Simulation summary

Q: What does DFT-PBEsol give for orthorhombic CsGaO2 (space group P212121)?
A: The volume is 17.4 A^3/atom.

Task: estimate the DFT-r2SCAN result for cubic Tl2ReI6 (space group Fm-3m).
Answer: ρ 6.39 g/cc, formation energy with respect to competing phases 15 meV per atom and cohesive energy 2.51 eV/atom

Task: estimate the DFT-r2SCAN result for monoclinic Hf2S3 (space group C2/m).
Answer: net spin moment 0.00 μB per atom

Q: What does PBE0 give for tetragonal RbKMg2F6 (space group P4/mmm)?
A: The formation energy from the elements is -3.41 eV/atom.

Q: What does DFT-r2SCAN give for full-Heusler ScCo2Sn?
A: The B0 is 127 GPa.

Task: estimate the r2SCAN+rVV10 result for trigonal Tl2Bi2SnS6 (space group P-31m).
Answer: ρ 6.26 g/cc, formation energy with respect to competing phases 54 meV per atom and cohesive energy 3.34 eV/atom

Task: estimate the DFT-PBE result for shandite-type Co3Sn2S2.
Answer: largest atom-resolved magnetic moment 0.36 Bohr magnetons, saturation magnetic polarisation Js 0.11 T, modulus of the electron spin polarization P(EF) 92 % and energetic preference for ferromagnetism over the lowest-lying alternative ordering 12 meV per magnetic atom
Experimentally, it has an ordered moment of 0.33 μB (rhombohedral shandite, single crystal, for Co, 10 K, SQUID hysteresis loop) and a saturation moment per atom of 0.1314 μB (single crystal, magnetisation).

Q: What does an optimally tuned hybrid (PBE-based) give for rhombohedral ordered BSe0.5S0.5 (space group R3m)?
A: The tuned SR EXX fraction is 28.0 % and the spread of the Wannier function used for tuning is 1.90 Å².

Task: estimate the r2SCAN+rVV10 result for Be4As2Te (space group I-4m2).
Answer: ρ 4.44 g/cc, formation energy with respect to competing phases 27 meV per atom and cohesive energy 3.68 eV/atom

Q: What does DFT-r2SCAN give for monoclinic Zn4Ni3Co2Se9 (space group C2)?
A: The formation energy from the elements is -0.50 eV/atom.

Q: What does r2SCAN+rVV10 give for monoclinic Lu4Y2O9 (space group C2/m)?
A: The net spin moment is 0.00 μB per atom.

Task: estimate the r2SCAN+rVV10 result for tetragonal AuZn2AlPo4 (space group I-4).
Answer: volume 32.0 A^3/atom

Q: What does DFT-PBE give for cubic FeIr3 (space group Pm-3m)?
A: The volume is 13.9 A^3/atom.

Q: What does DFT-r2SCAN give for tetragonal K2NaYP2 (space group P-4m2)?
A: The net spin moment is 0.00 μB per atom.

Q: What does DFT-PBE give for FeB-type YNi (space group Pnma)?
A: The computed energy gap is 0.00 eV.

Task: estimate the DFT-r2SCAN result for tetragonal Li2ScAlO4 (space group I-4m2).
Answer: wavenumber of the lowest optical phonon at the Γ point 148 cm-1 and highest Γ-point phonon frequency without LO–TO splitting 614 cm-1